Computed values

According to r²SCAN+rVV10, δ′-LiAl3 in Pm-3m has a mean atomic volume of 15.9 Å3/atom.
At the RPBE level, SnP$_2$S$_6$ in R3, rhombohedral shows a mean atomic volume of 31.4 Å3/atom.
When Li2GeO3 (Cmc21) is measured, the volume is 10.66 Å³/atom (diffraction). According to HSE06+D3, Li$_2$GeO$_3$ in Cmc2$_1$, orthorhombic has a mean atomic volume of 10.2 Å3/atom.
Experimentally, HoPt3 (Pm-3m) has a volume of 16.71 Å³/atom (diffraction). According to revTPSS, HoPt$_3$ in Pm$\bar{3}$m, cubic has a mean atomic volume of 16.6 Å3/atom.
Measurements on NaSi3BO8 (P-1) find a volume of 11.33 Å³/atom (diffraction). According to PBE0, reedmergnerite (NaSi$_3$BO$_8$) has a mean atomic volume of 11.5 Å3/atom.
In experiments on TiTe2 (P-3m1), the volume is 26.76 Å³/atom (diffraction). At the revTPSS level, 1T-TiTe$_2$ in P$\bar{3}$m1, trigonal shows a mean atomic volume of 26.4 Å3/atom.
In the lab, LaCu2 (P6/mmm) shows a volume of 20.81 Å³/atom (diffraction). At the PBE+D3 level, LaCu$_2$ in P6/mmm, hexagonal shows a mean atomic volume of 19.9 Å3/atom.
At the BLYP level, Eu$_9$MgB$_{20}$O$_{41}$S$_2$ in P6$_3$/m, hexagonal shows a mean atomic volume of 10.8 Å3/atom.